Simulation summary

compound & space group & case & experimental value & theory & remark & result \\
\hline
K6O2ClBr & Cmmm & neutral He interstitial, 30-atom cell, from the pure elements & - & r2SCAN & - & formation energy E_f 0.20 eV \\
Pt₂TiMgSr & I4̄m2 & calcium on the magnesium site, 1 out of 5 & - & PBEsol & - & DOS near EF (about ±0.4 eV) 0.877 states/eV per atom \\
YRuRhSn & F-43m & (110) surface, 4.6 Å film & - & LDA & - & work function φ 3.53 eV \\
Sn₂Ge₄Te₃S₃ & Pm & - & - & r2SCAN & doubtful & hole effective mass (harmonic mean over directions) 0.294 mₑ \\
VHfS₂Se₂ & C2/m & 2D sheet, 2 monolayers & - & rVV10 & - & work function φ 5.77 eV \\
Al₃Ga₂Zn₂ & C2/m & - & - & r²SCAN+SOC & - & DOS near EF (about ±0.2 eV) 0.351 states/eV per atom \\
RbCaCO3F & P-6m2 & (11-20) surface, 12.8 Å film & - & HSE06 & - & E_surf 0.41 J/m2 \\
MnMoV₂ (110) surface & F4̄3m & 8.3-Å-thick slab & - & PBEsol & - & work function φ 4.78 eV \\
NiAs-type magnesium telluride & - & - & MgTe (phase not stated): band gap = 3.5 eV (approximate) & HSE06 & - & calculated maximum bandgap in the neighbourhood of the Fermi energy 1.425 eV; calculated electronic gap between occupied and empty levels 1.425 eV \\
Ga₂InP₂Sb (010) surface & Cm & 4.1-Å-thick slab & - & PBEsol & - & ionisation energy 5.25 eV \\
Ga₂Ni₃Ba (100) surface & P1̄ & 8.2-Å-thick slab & - & SevenNet-l3i5 (machine-learned potential) & doubtful & E_surf 0.73 J/m2 \\
NiPt₂Co & Pmm2 & - & - & r2SCAN & - & DOS near EF (about ±0.4 eV) 0.923 states/eV per atom; spin polarization around the Fermi energy -62.82 %; maximum site-projected spin moment 2.183 μB \\
KNbO3 & P4mm & - & - & HSE06 & - & calculated maximum bandgap in the neighbourhood of the Fermi energy 2.901 eV; calculated electronic gap between occupied and empty levels 2.901 eV \\
yttrium iodide & R3̄ & - & volume = 42.23 Å³/atom (293 K, diffraction) & HSE06+D3 & - & atomic volume 44.8 Å³ per atom \\
SnGa₂MgN₄ & Pm & neutral antisite magnesium on the tin sublattice, 32 atoms per supercell & - & r2SCAN & - & net spin magnetization integrated over the cell 1.964 μB; maximum site-projected spin moment 0.656 μB \\
In₂Sc₂LuYO & Cmcm & - & - & SevenNet-0 (machine-learned potential) & - & atomic volume 22.6 Å³ per atom \\
Sn₃AuNi (110) surface & P2₁/c & 9.2-Å-thick slab & - & HISS & - & DOS near EF (about ±0.2 eV) 0.259 states/eV per atom \\
Ag₆La₅Sr (010) surface & Cmmm & 8.0-Å-thick slab & - & WC & doubtful: it includes the strain energy of another functional's geometry & E_surf 1.00 J/m2 \\
α-germanium telluride & - & cobalt on the germanium site, 1 out of 16 & - & r2SCAN & - & net spin magnetization integrated over the cell 3 μB; maximum site-projected spin moment 2.344 μB \\
Co₂CaSiP & I4mm & neutral vacancy on the silicon sublattice, 25 atoms per supercell & - & TM & - & DOS near EF (about ±0.4 eV) 0.567 states/eV per atom \\
SnPb₃Se₃Te & Amm2 & neutral vacancy on the lead sublattice (next to 5 Se and 1 Te), 32 atoms per supercell & - & rev-vdW-DF2 & - & calculated maximum bandgap in the neighbourhood of the Fermi energy 0.252 eV; calculated electronic gap between occupied and empty levels 0.000 eV \\
CdZnTe₂ & R3m & indium on the zinc site, 1 out of 7 & - & vdW-DF-cx & doubtful & net spin magnetization integrated over the cell 0.247 μB; maximum site-projected spin moment 0.058 μB \\
PtNb₂Ti & P4₂/mmc & neutral antisite niobium on the titanium sublattice, 32 atoms per supercell & - & r2SCAN & - & average outward displacement of the defect's nearest neighbors 0.009 angstrom; largest host-atom relaxation distance 0.021 angstrom \\
fluorite-type nickel disilicide & - & bismuth on the nickel site, 1 out of 16 & - & SOGGA11 & doubtful & energy of substitution 4.48 eV \\
PdNi4Cu4 & I4/mmm & (001) surface, 3.5 Å film & - & optPBE-vdW & - & maximum site-projected spin moment 0.609 μB \\
Cd₂NaKSb₂ & P3̄m1 & - & - & HSE06 & doubtful & calculated Eg 0.52 eV \\
NiCa₂ (100) surface & Cmcm & 8.3-Å-thick slab & - & HSE06 & doubtful: it includes the strain energy of another functional's geometry & E_surf 0.66 J/m2 \\
Ti₃SiO & Cmcm & - & - & HSE06 & - & DOS near EF (about ±0.4 eV) 0.316 states/eV per atom \\
Ga₂CuAsSe₂ (010) surface & Cmc2₁ & 6.8-Å-thick slab & - & vdW-DF & - & ionisation energy 5.16 eV \\
Ti₂CoSe₄ (110) surface & C2/m & 10.0-Å-thick slab & - & optB88-vdW & - & DOS near EF (about ±0.2 eV) 0.585 states/eV per atom; spin polarization around the Fermi energy -24.59 %; maximum site-projected spin moment 0.829 μB \\
V₃HfO₈ & Pmmm & iron on the vanadium site (site 1 of 3), 1 out of 9 & - & r2SCAN & - & lattice parameter a 3.040 angstrom; cell length b 6.432 angstrom; c 6.468 angstrom; ⟨dNN⟩ (dopant site, 6-fold coordination) 2.007 angstrom; relative change in mean atomic volume 0.194 % \\
Ga₂ZnV (100) surface & I4̄m2 & 9.1-Å-thick slab & - & HSE06 & - & net spin moment 0.45 Bohr magnetons per atom \\